First-principles data

Calculations on the (111) surface plane of Cd₃Ni (space group Pm3̄m) (film thickness 4.7 Å) with PBEsol yield a surface formation energy of 0.75 J/m2. Calculations on Sr_{Ca} in calcium disilicide (space group I4₁/amd) (1 of 18 replaced) with HSE06 yield a DOS near EF (about ±0.4 eV) of 0.235 states/eV per atom. Calculations on Ta_{Ti} in AgNi₂Ti₂ (space group P4/mbm) (1 of 12 replaced) with HSE06 yield a DOS near EF (about ±0.4 eV) of 0.526 states/eV per atom. With r2SCAN, we obtain for Au₂TaZr₂ (space group I4/mmm) a DOS near EF (about ±0.4 eV) of 0.869 states/eV per atom. Calculations on Zn substituting for Ga (site 3 of 3) in ScRh6Ga5 (space group C2/m) (1 in 15) with r2SCAN yield a substitutional energy of -0.02 eV. Calculations on GaAl₂Fe₆B₆ (space group C2/m) with MACE-MPA-0 (machine-learned potential) yield a bulk modulus K of 207 GPa. In experiments on CoSi2 (Fm-3m), the volume is 12.87 Å³/atom (diffraction). Calculations on fluorite-type cobalt disilicide with PBEsol yield a volume per atom of 12.5 Å3/atom. Calculations on AlCuRu (space group F4̄3m) with LDA yield a ν (Hill average) of 0.453.